{"compound": "orthorhombic MoAl", "space_group": "Pmma", "method": "r²SCAN", "density [g/cm³]": 6.734, "mean distance to the nearest neighbour [Å]": 2.698, "lattice constant a [Å]": 4.533, "lattice constant b [Å]": 2.717, "lattice constant c [Å]": 4.922, "mean distance from the Al site to its 12 nearest neighbours [Å]": 2.782}
{"compound": "monoclinic V4Rh", "space_group": "C2/m", "method": "HSE", "remark": "without LO-TO splitting", "top optical phonon [cm⁻¹]": 318}
{"compound": "rhombohedral GaAlO3", "space_group": "R3m", "method": "M06-2X", "calculated smallest direct gap [eV]": 7.388, "expt.": "GaAlO3 (alloy, R-3c): band gap = 6.45 eV (film, XPS energy-loss onset)"}
{"compound": "InAl4P3As2", "space_group": "R3m", "method": "r²SCAN", "lowest optical phonon at the zone centre (negative if imaginary) [cm⁻¹]": 50.93, "mean electronic relative permittivity": 8.086, "long-wavelength refractive index (mean over directions)": 2.844, "birefringence (extraordinary less ordinary index)": 0.021}
{"compound": "rhombohedral Sr2LaTaSe6", "space_group": "R-3", "method": "r²SCAN", "remark": "doubtful", "mean electron mass [electron masses]": 0.47}
{"compound": "tetragonal LaRuIrP2", "space_group": "I-4m2", "method": "GGA-PBEsol", "lattice constant a [Å]": 3.956, "lattice constant c [Å]": 11.13, "density [g/cm³]": 9.423, "mean distance to the nearest neighbour [Å]": 2.505}
{"compound": "V6AlGe", "space_group": "Amm2", "method": "r²SCAN", "resistivity at 300 K [μΩ cm]": 83}
{"compound": "tetragonal InAl2P3", "space_group": "I-4m2", "system": "(001) biaxial strain, ε = +2%", "method": "GFN1-xTB (tight binding)", "energy relative to the unstrained cell [meV/atom]": 4.812, "mean in-plane stress, positive in tension [GPa]": 1.634}